| Compound | Symmetry | Case | Method | Remark | Result | experiment |
|---|---|---|---|---|---|---|
| ThFe2 | Fd-3m | at 6 GPa | r2SCAN | - | lattice parameter along the a axis 7.339 angstrom; theoretical density 11.55 g/cm^3; mean nearest-neighbour (NN) spacing 2.744 angstrom; minimum distance from Fe to its nearest neighbors 2.595 angstrom; longest Fe–X distance (X = first-shell neighbor) 2.595 angstrom; volume change -5.508 % | - |
| Fe2Co2PtNi3 | Pmm2 | - | EAM (force field) | - | lowest optical phonon frequency at Γ (imaginary shown as negative) 110.8 1/cm | - |
| rorisite (CaFCl) | - | +3.6% biaxial strain parallel to (100), zero out-of-plane strain | PBE | - | static k value 16.8 | - |
| MgLaLuO4 | I4mm | - | PBEsol | without LO-TO splitting | highest phonon wavenumber at q = 0 (without LO–TO splitting) 813 1/cm | - |
| Na2Li6CrO6 | P63cm | - | r2SCAN | - | maximum atom-resolved spin moment 1.840 μB | - |
| Li2MnV3O8 | R3m | - | PET-OMat-S (machine-learned potential) | - | modulus of rigidity (Hill average) 33.53 GPa; VRH Young's modulus 91.56 GPa; elastic stiffness coefficient c11 208.1 GPa; elastic stiffness coefficient c12 116.3 GPa; elastic stiffness coefficient c13 62.25 GPa; elastic stiffness coefficient c33 153.5 GPa | - |
| Ni8As6BiSb | Fmm2 | uniaxial strain ∥ [001]: +3% | r2SCAN+rVV10 | - | density of states within about 0.4 eV of the Fermi energy 0.581 states/eV per atom | - |
| HfSi2GeO8 | Cm | - | AM05 | - | directionally averaged hole effective mass (harmonic mean) 4.308 m_0 | - |
| Au2AgSn | P-6m2 | - | PBEsol | - | density of states within about 0.2 eV of the Fermi energy 0.489 states/eV per atom; Fermi-surface average of v_F 7.972 10⁵ m/s | - |
| CuRh2Se4 | Fd-3m | -0.5% biaxial strain in the (110) plane | PBEsol | - | mean atomic volume 19.0 Å^3/atom | - |
| Cu2ZnSnS4 | I-42m | - | r2SCAN | - | calculated band gap 0.35 eV | - |
| SbTiO3 | P4mm | - | rev-vdW-DF2 | not the ground state | calculated band gap 0.00 eV | - |
| CsCl-type LaAg | Pm-3m | - | PBE | - | elastic stiffness coefficient c44 22.28 GPa; VRH Poisson's ratio 0.385; speed of sound (longitudinal, polycrystalline) 3.040 km s⁻¹; polycrystalline shear wave velocity 1.315 km s⁻¹; elastic Debye temperature θ_D 145.5 K | C44 20.9 GPa (270 K, elastic constant measurement), Debye temperature 125 K (cubic, calorimetric) |
| CrVO4-type PVO4 | - | - | SevenNet-0 (machine-learned potential) | not the ground state; without LO-TO splitting | highest phonon wavenumber at q = 0 (without LO–TO splitting) 1008 1/cm | - |
| ScZnAlO4 | R3m | biaxially strained by -1% in the (0001) plane | MACE-MPA-0 (machine-learned potential) | - | E_strain 2.099 meV per atom; mean in-plane normal stress in the tension-positive convention -3.065 GPa | - |
| In3AlAs4 | R3m | -2.4% biaxial strain in the (0001) plane | PET-MAD-S 1.6 (machine-learned potential) | - | mean atomic volume 26.1 Å^3/atom | - |